Simulation summary

Tl (P6_3/mmc)
functional: DFT (PBE)
atomic volume: 31.5 Å3/atom
lab value: volume = 28.04 Å³/atom (5 K, diffraction)

TaW2MoC4 (Pmm2)
functional: DFT (r2SCAN)
atomic volume: 10.6 Å3/atom

γ-CuTi-type TiAg, -1.5% biaxial strain in the (001) plane
functional: DFT (r2SCAN)
atomic volume: 16.9 Å3/atom
lab value: unstrained TiAg (P4/mmm): volume = 17.17 Å³/atom (diffraction)

B2 RuGa (Pm-3m)
functional: RPBE
atomic volume: 14.2 Å3/atom
lab value: volume = 13.64 Å³/atom (diffraction)

ZnO (F-43m)
functional: DFT (PBE)
atomic volume: 12.3 Å3/atom
lab value: ZnO (P63mc): volume = 11.90 Å³/atom (293 K, diffraction)

layered LiCoO2, at 15 GPa
functional: PET-OMAD-S (machine-learned potential)
atomic volume: 7.3 Å3/atom
lab value: LiCoO2 (R-3m) at ambient pressure: volume = 8.04 Å³/atom (298 K, diffraction)

C15 Au2Bi, at 4 GPa
functional: DFT (LDA)
atomic volume: 20.0 Å3/atom
lab value: Au2Bi (Fd-3m) at ambient pressure: volume = 20.87 Å³/atom (diffraction)

CsCl-type ScRu
functional: DFT (LDA)
atomic volume: 15.4 Å3/atom
lab value: volume = 16.43 Å³/atom (diffraction)